When Sn2HfRuO6 (space group C2/m) is calculated with MACE-MPA-0 (machine-learned potential), the B_0 is 174 GPa.
We ran PET-OMat-S (machine-learned potential) on alpha-molybdenum diboride (space group No. 191) and found that its B_0 is 281 GPa. Measurements on MoB2 (P6/mmm) find a bulk modulus of 317 GPa (powder, synchrotron XRD in a diamond anvil cell to 32.1 GPa).
We ran MACE-MPA-0 (machine-learned potential) on ScSi2TaO8 (space group No. 82) and found that its B_0 is 213 GPa.
We ran MACE-MPA-0 (machine-learned potential) on Fe7PtMnNi5 (space group P4mm) and found that its B_0 is 174 GPa.
When ordered MoSe0.25S1.75 (space group No. 8) is calculated with GFN1-xTB (tight binding) (remark: doubtful: it relaxed to a cell whose proportions differ from the given one's by over 8%), the B_0 is 51 GPa.
We ran PBEsol on WMn (space group No. 221) (remark: not the ground state) and found that its B_0 is 289 GPa.
When Cd2ZnSeTe2 (space group No. 156) is calculated with PBEsol, the B_0 is 46 GPa.
When Ti2InCN2 (space group No. 8) is calculated with PET-OMat-S (machine-learned potential), the B_0 is 198 GPa.
We ran SevenNet-l3i5 (machine-learned potential) on Au3PdCu4Sn4 (space group No. 38) and found that its B_0 is 95 GPa.
We ran PET-OMAD-S (machine-learned potential) on HfNbCN (space group No. 123) and found that its B_0 is 264 GPa.
We ran vdW-DF-cx on PbGeSSe (space group R3m) and found that its B_0 is 58 GPa.
When Hf2N2O (space group No. 44) is calculated with PBE, the B_0 is 72 GPa.
When ordered GaP0.2As0.8 (space group No. 160) is calculated with PET-OMat-S (machine-learned potential), the B_0 is 63 GPa.
When MgS3 (space group No. 113) is calculated with PET-OMat-S (machine-learned potential) (remark: doubtful: it relaxed to a cell whose proportions differ from the given one's by over 8%), the B_0 is 17 GPa.
When Ge5Si7 (space group No. 156) is calculated with SevenNet-l3i5 (machine-learned potential), the B_0 is 82 GPa.
When ordered PdGe0.5Si0.5 (space group No. 26) is calculated with MACE-MPA-0 (machine-learned potential), the B_0 is 123 GPa.
When LiCa2In (space group No. 225) is calculated with MACE-MPA-0 (machine-learned potential), the B_0 is 25 GPa.
When CrTiNbN3 (space group P3m1) is calculated with PET-OMat-S (machine-learned potential), the B_0 is 262 GPa.
When LaGdO2Se (space group No. 156) is calculated with MACE-MPA-0 (machine-learned potential), the B_0 is 100 GPa.
When SrEuCuO4 (space group I4mm) is calculated with MACE-MPA-0 (machine-learned potential), the B_0 is 125 GPa.
When marcasite-type iron diarsenide (on the lattice of RuAs2) is calculated with PET-MAD-S 1.6 (machine-learned potential), the B_0 is 97 GPa.
We ran PBE+D3(BJ) on ordered Hg0.5Zn0.5S (space group No. 160) and found that its B_0 is 64 GPa.
We ran SevenNet-l3i5 (machine-learned potential) on Ce2TiO6 (space group No. 164) and found that its B_0 is 183 GPa.
We ran SevenNet-0 (machine-learned potential) on Hf2SiN4 (space group No. 9) and found that its B_0 is 169 GPa.